- TiNbAl6 (space group C2/m, monoclinic), +1% biaxial strain in the (100) plane: LDA lattice constant a 9.319 Å, lattice constant b 3.824 Å, lattice constant c 7.655 Å, density 4.044 g/cm³, mean distance to the nearest neighbour 2.701 Å, shortest distance from Ti to its first shell of neighbours 2.691 Å
- cadmium indium selenide (space group C2, monoclinic): PBEsol lattice constant a 8.271 Å, lattice constant b 11.54 Å, lattice constant c 5.851 Å, density 5.531 g/cm³, mean distance to the nearest neighbour 2.610 Å [observed: CdIn2Se4 (tetragonal pseudocubic, P-42m): density = 5.54 g/cm³]
- Ti3CuAl2 (space group P2/m): PBE lattice constant a 4.827 Å, lattice constant b 2.861 Å, lattice constant c 6.785 Å, density 4.628 g/cm³, mean distance to the nearest neighbour 2.713 Å, β of the conventional cell 91.07 °
- AlGaCO (space group R3m, rhombohedral), at 20 GPa: PBEsol lattice constant a 3.166 Å, lattice constant c 14.60 Å, density 4.902 g/cm³, mean distance to the nearest neighbour 1.876 Å, shortest distance from C to its first shell of neighbours 1.866 Å, longest distance from C to its first shell of neighbours 1.869 Å
- InGaN2 (space group P-4m2, tetragonal), -1% biaxial strain in the (001) plane: PBE lattice constant a 3.346 Å, lattice constant c 4.896 Å, density 6.438 g/cm³, mean distance to the nearest neighbour 2.034 Å, shortest distance from Ga to its first shell of neighbours 1.992 Å, longest distance from Ga to its first shell of neighbours 1.992 Å
- Pb3CdTe4 (space group Imma, orthorhombic), -1.6% biaxial strain in the (100) plane: r²SCAN lattice constant a 6.499 Å, lattice constant b 6.388 Å, lattice constant c 24.96 Å, density 7.975 g/cm³, mean distance to the nearest neighbour 3.053 Å, shortest distance from Pb to its first shell of neighbours 3.103 Å
- Zn7MnAs4 (space group P-42m, tetragonal), at 1 GPa: PBE lattice constant a 5.561 Å, lattice constant c 7.557 Å, density 5.772 g/cm³, mean distance to the nearest neighbour 2.522 Å, mean distance from the Zn site to its first shell of neighbours 2.849 Å
- Ba2SrTi3O9 (space group P4mm, tetragonal), +0.8% biaxial strain in the (001) plane: LDA lattice constant a 3.943 Å, lattice constant c 11.69 Å, density 5.937 g/cm³, mean distance to the nearest neighbour 2.106 Å, shortest distance from O to its first shell of neighbours 1.876 Å, longest distance from O to its first shell of neighbours 2.010 Å
- empressite (AgTe), -3.6% biaxial strain in the (001) plane: PBE lattice constant a 19.38 Å, lattice constant b 8.672 Å, lattice constant c 5.085 Å, density 7.321 g/cm³, mean distance to the nearest neighbour 2.808 Å, shortest distance from Te to its first shell of neighbours 2.775 Å [observed: AgTe (Pnma): a = 20.1, b = 8.882, c = 4.614 Å (diffraction, on the paper's own axes); unstrained AgTe (empressite, Pnma): density = 7.51 g/cm³ (natural massive mineral)]
- InBSb2 (space group P3m1, trigonal): PBEsol lattice constant a 4.043 Å, lattice constant c 7.150 Å, density 6.056 g/cm³, mean distance to the nearest neighbour 2.429 Å
- MgZn3O4 (space group Amm2, orthorhombic), -3% uniaxial strain along [010]: PBE lattice constant a 3.336 Å, lattice constant b 7.690 Å, lattice constant c 7.941 Å, density 4.636 g/cm³, mean distance to the nearest neighbour 1.965 Å, shortest distance from Zn to its first shell of neighbours 1.964 Å
- CrVO3 (space group R3c, rhombohedral): PBEsol lattice constant a 4.818 Å, lattice constant c 13.94 Å, density 5.367 g/cm³, mean distance to the nearest neighbour 1.937 Å, shortest distance from V to its first shell of neighbours 1.935 Å, longest distance from V to its first shell of neighbours 2.006 Å